monoclinic Hg2CdI6 (C2/c); r2SCAN+rVV10; volume: 40 Å³/atom
orthorhombic BiVO4 (Pbcn), (010) face; the study of adsorption in HSE06+D4 (starting from r2SCAN's structures); adsorption energy of CO by HSE06+D4: -0.27 eV
monoclinic Mg2CdS3 (Cc), neutral point defect Va_Cd, Cd-rich; r2SCAN+rVV10; defect formation energy: 4.9 eV
orthorhombic Pd4Te (Fdd2), (110) face; r2SCAN; surface energy: 1.0 J/m2
trigonal ZrTa2C3 (P-3m1); r2SCAN; mean surface energy of the equilibrium shape: 1.73 J/m²; share of the equilibrium shape on its main form of face: 100 %; flatness of the equilibrium shape: 1; elongation of the equilibrium shape: 1; sphericity of the equilibrium shape: 0.81; formation energy of a 5 nm particle: -0.634 eV per atom
oldhamite (CaS); r2SCAN+rVV10; bulk modulus: 63 GPa; vs experiment: bulk modulus = 56.7 GPa (298 K, isothermal)
tetragonal Pd8Te (I4/mmm); r2SCAN; shear modulus: 30 GPa; Young's modulus: 84 GPa
rhombohedral ordered Ga0.5Al0.5Sb (R3m); an optimally tuned hybrid with spin-orbit coupling; calculated band gap: 0.9 eV
orthorhombic LiCuMnO4 (Imma); r2SCAN; bulk modulus: 138 GPa
Hf2TcPd (Fm-3m), (110) surface; r2SCAN+rVV10; work function: 4.4 eV
tetragonal Ac2SnTe (I41/amd), (100) face; r2SCAN; surface energy: 0.5 J/m2
triclinic Ba8Sr7Bi8ZnIn8O48 (P1); B3LYP; calculated band gap: 1.9 eV
monoclinic Tl3ErSe3 (P21/m), (100) face; r2SCAN; surface energy: 0.1 J/m2
monoclinic ThTi2O6 (C2/m); r2SCAN; net moment: 0.0 μB/atom
La9Sb5O5 (P4/n); r2SCAN+rVV10; net moment: 0.0 μB/atom
tetragonal Ag16CuBe7Ge8S32 (I-4); r2SCAN (remark: the magnetic order is undecided); largest atomic moment: 0.26 μB; magnetisation: 0.00 T; lead of parallel spins over the best other order: -4 meV per magnetic atom
rhombohedral Li4TaNb3O12 (R3), point defect Sn_Ta; the study of a defect (r2SCAN, against HSE06's band edges, with one trapped carrier's self-interaction removed); defect's formation energy in mid-gap, under the growth that favours it: 0.64 eV
ErTl2 (Cmmm); r2SCAN (remark: 4f moments left out); net moment: 0.0 μB/atom
monoclinic Li3Cu2O4 (C2/m), (001) face, slab: large; r2SCAN; adsorption energy of S by r2SCAN: 1.27 eV
monoclinic Y4In2O (P21/m), (011) face; r2SCAN+rVV10; work function: 3.6 eV
Ba3Fe10SnO20 (C2/m), (100) surface; r2SCAN; adsorption energy of H on an anion: -1.12 eV
orthorhombic Ba2PdGe3 (Fmmm), (012) face; PBEsol; surface energy: 0.7 J/m2
monoclinic LaPt2Ge2 (P21/c); r2SCAN; density: 11.48 g/cm³; energy above competing phases: -69 meV/atom; cohesive energy: 5.66 eV/atom; states at Fermi level: 0.38 per eV per atom
TiBe12 (I4/mmm), (301) surface; r2SCAN; surface energy: 2.6 J/m2
cubic ordered ZnTe0.25S0.75 (P-43m); r2SCAN+rVV10; calculated band gap: 1.7 eV
orthorhombic Zr3AsO (Cmcm), (130) face; r2SCAN; work function: 3.5 eV
ZnAl2O4 spinel (Fd-3m); r2SCAN0; volume: 9 Å³/atom; vs experiment: volume = 9.44 Å³/atom (diffraction)
FeSi-type OsSi, (201) face; r2SCAN; surface energy: 2.4 J/m2
triclinic Ca16Mg7CrBi16 (P1); r2SCAN+rVV10; calculated band gap: 0.0 eV
monoclinic Na2CO3 (C2/m); r2SCAN; density: 2.61 g/cm³; energy above competing phases: -234 meV/atom; cohesive energy: 4.92 eV/atom; vs experiment: density = 2.533 g/cm³, cohesive energy = 2809.5 kJ/mol (enthalpy of atomisation at 298.15 K)
orthorhombic CuPtSbS2 (Cmc21), (010) face; the study of adsorption in HSE06 (starting from r2SCAN+rVV10's structures); adsorption energy of CO by HSE06: -0.66 eV
tetragonal BaHfN2 (P4/nmm); r2SCAN; shear modulus: 45 GPa; Young's modulus: 119 GPa